Ga3Al2P2Sb3 (space group R3m) by r2SCAN+rVV10 -> atomic volume 25.1 A^3/atom
A-type yttrium sesquioxide, under uniaxial strain of +2.25% in the [1-100] direction by r2SCAN -> atomic volume 13.6 A^3/atom [experiment: unstrained Y2O3 (Ia-3): volume = 14.90 Å³/atom (295 K, diffraction)]
GaNbO4 (gallium orthoniobate) (space group C2/m), under biaxial strain of +4.5% in the (010) plane by r2SCAN -> atomic volume 13.1 A^3/atom [experiment: unstrained GaNbO4 (C2): volume = 12.59 Å³/atom (diffraction)]
Sc2InN3 (space group P-3m1), 4 GPa by r2SCAN -> atomic volume 11.7 A^3/atom
CsRbV2P4 (space group F-43m) by r2SCAN -> atomic volume 32.3 A^3/atom
rutile titanium(IV) oxide (space group P42/mnm) by HSE06 -> atomic volume 10.3 A^3/atom [experiment: volume = 10.41 Å³/atom (diffraction)]
Ta3WCo2 (space group Fmm2) by optB86b-vdW -> atomic volume 14.9 A^3/atom
Cs2B2ZrO6 (space group R-3m) by B3PW91 (remark: doubtful: it relaxed to a cell whose proportions differ from the given one's by over 8%) -> atomic volume 18.2 A^3/atom
CaCd2ZnSe4 (space group R3m) by PET-MAD-S 1.6 (machine-learned potential) -> atomic volume 28.8 A^3/atom
tetragonal scheelite bismuth vanadium tetraoxide, under biaxial strain of -2% in the (001) plane by MACE-MPA-0 (machine-learned potential) -> atomic volume 12.9 A^3/atom [experiment: unstrained BiVO4 (Pbcn): volume = 13.44 Å³/atom (diffraction)]
Cu2HgTiS4 (space group I-42m) by AM05 -> atomic volume 20.0 A^3/atom
davemaoite (monocalcium silicate) (space group Pm-3m), under biaxial strain of +1.5% in the (110) plane by optPBE-vdW -> atomic volume 9.6 A^3/atom [experiment: unstrained CaSiO3 (P-1): volume = 13.36 Å³/atom (diffraction)]
CaCdSi (space group P4/nmm) by PBEsol -> atomic volume 22.4 A^3/atom
Rb2TlPO4 (space group Imm2) by r2SCAN+D3(BJ)-ATM -> atomic volume 18.6 A^3/atom
Be3Hg2ZnS6 (space group P3m1) by LDA -> atomic volume 17.9 A^3/atom
WMo (space group C2/m) by r2SCAN -> atomic volume 15.8 A^3/atom